PBEsol gives ordered Mg0.5Zn0.5S0.5Se0.5(11-20) (space group #160) (8.0-Å-thick slab) a theoretical VBM–CBM gap of 2.44 eV.
PBE+U+D3(BJ) gives HfTiO4 (space group I41md) a theoretical VBM–CBM gap of 2.63 eV. When HfTiO4 (orthorhombic, Pbcn) is measured, the optical gap is 3.42 eV (film, annealed, indirect allowed transition, XPS Hf:Ti 0.38:0.62, optical absorption).
PBE+D3(BJ) gives a nanosheet of MoSeTe (space group #160) (4-layer-thick film) an energy of cleavage of 0.67 J/m².
PBE+D3(BJ) gives NaBiSO (space group I41md) (remark: doubtful: it includes the strain energy of another functional's geometry) a mixing energy relative to NaBiS2 and NaBiO2 in the I41/amd structure of 119.8 meV per atom.
PBEsol predicts that ordered GeTe0.25Se0.75 (space group #160) has a cell volume per atom of 24.0 Å^3/atom.
SevenNet-l3i5 (machine-learned potential) predicts that VCr2O6(0 0 1) (space group #136) (12.8-Å-thick slab) has a surface energy γ of 1.35 J/m².
r2SCAN+D3(BJ) predicts that neutral selenium on the tellurium site (next to 3 Mo) in TiMoSe2Te2 (space group #156) (supercell size: 24 atoms, reference: pure elements) has a defect formation energy of -0.57 eV.
revPBE+D3(BJ) predicts that ordered LiAgCl1.5Br0.5(11-20) (space group #160) (3.8-Å-thick slab) has a VBM depth below vacuum of 6.39 eV.
HSE06 gives zinc incorporated on the indium sublattice in a sheet of ordered In0.25Ga0.75Se (1 out of 4) a theoretical maximum gap around the Fermi energy of 1.501 eV, a theoretical energy of the lowest unoccupied state relative to the highest occupied state of 0.780 eV, a total magnetization of the cell of 1 μB and a largest atomic spin magnetic moment of 0.173 μB.
PBE predicts that chlorine incorporated on the oxygen sublattice (next to 1 Ge and 2 Si) in ordered Ge0.5Si0.5O2 (space group #65) (1 out of 16) (remark: doubtful: the moment doesn't fit the electron count, so bands are partly filled on this k-mesh) has a total magnetization of the cell of 0.525 μB and a largest atomic spin magnetic moment of 0.139 μB.
PET-MAD-S 1.6 (machine-learned potential) gives ordered Cd0.5Mg0.5Te (space group #156) a formation energy of -0.84 eV per atom.
r²SCAN predicts that a neutral silicon monovacancy (next to 9 Ba) in Ba5Si3 (space group #130) (Si-rich case, periodic cell with 32 atoms) has a defect formation energy of 1.76 eV.
PBEsol predicts that Ga3AlIn2N6(10-10) (space group #157) (14.8-Å-thick slab) has a theoretical minimum direct energy gap of 1.236 eV.
PBE gives Te substituting for I in Ba2OI2 (space group Ibam) (12.5% Te) a total magnetization of the cell of 0.998 μB and a largest atomic spin magnetic moment of 0.353 μB.
PBE+D3(BJ) predicts that the (10-10) surface of AuCu3Sn4 (space group P-3m1) (7.2 Å film) has a theoretical VBM–CBM gap of 0.00 eV.
LDA predicts that a nanosheet of CrBr3 (space group #148) (1 ML) has an energy of cleavage of 0.24 J/m².
rev-vdW-DF2 gives ordered InBr0.5I0.5 (space group #38) a lattice constant a of 4.745 angstrom, a unit-cell parameter b of 4.685 angstrom, a unit-cell edge length c of 12.52 angstrom, a density of 5.206 g cm⁻³, an average nearest-neighbour interatomic distance of 3.131 angstrom and a mean spacing of neighbouring layers of 6.262 angstrom.
SevenNet-l3i5 (machine-learned potential) gives neutral silicon on the germanium site (site 2 of 2) in ordered Si0.5Ge2.5N4 (space group #82) (supercell size: 28 atoms, reference: pure elements) a defect formation energy of -2.41 eV.
PET-OMAD-S (machine-learned potential) gives ordered In0.4Ga0.4Al0.2As (space group #160) a cell volume per atom of 25.0 Å^3/atom.
BLYP predicts that rock-salt MgS(0 0 1) (7.8-Å-thick slab) has an EA of 2.64 eV.
PW91 predicts that HfPtSi(1 1 0) (space group #216) (8.6-Å-thick slab) has an EA of 3.65 eV.
PET-OMAD-S (machine-learned potential) predicts that antimony incorporated on the silicon sublattice (site 1 of 3) in TiSi3C4 (space group #156) (1 out of 12) has an energy of substitution of 2.81 eV.
MACE-MPA-0+D3(BJ) (machine-learned potential) predicts that cubic InP (space group #216) has a Hill-averaged shear modulus G_H of 28.29 GPa, an E_VRH of 75.06 GPa, an elastic tensor component C11 of 94.73 GPa, an elastic tensor component C12 of 60.80 GPa, an elastic tensor component C44 of 39.86 GPa and a ν (Hill average) of 0.327. In the lab, it shows a shear modulus of 34 GPa, a Young's modulus of 89 GPa, a C11 of 102.2 GPa (zinc blende, 300 K), a C12 of 56.1 GPa (zincblende, 300 K), a C44 of 46 GPa (single crystal, 298 K) and a Poisson's ratio of 0.292 (isotropic average of measured elastic constants).
r2SCAN+D3(BJ) predicts that ordered HfS0.5Se1.5 (space group #6) has a m_e* of 0.50 m₀.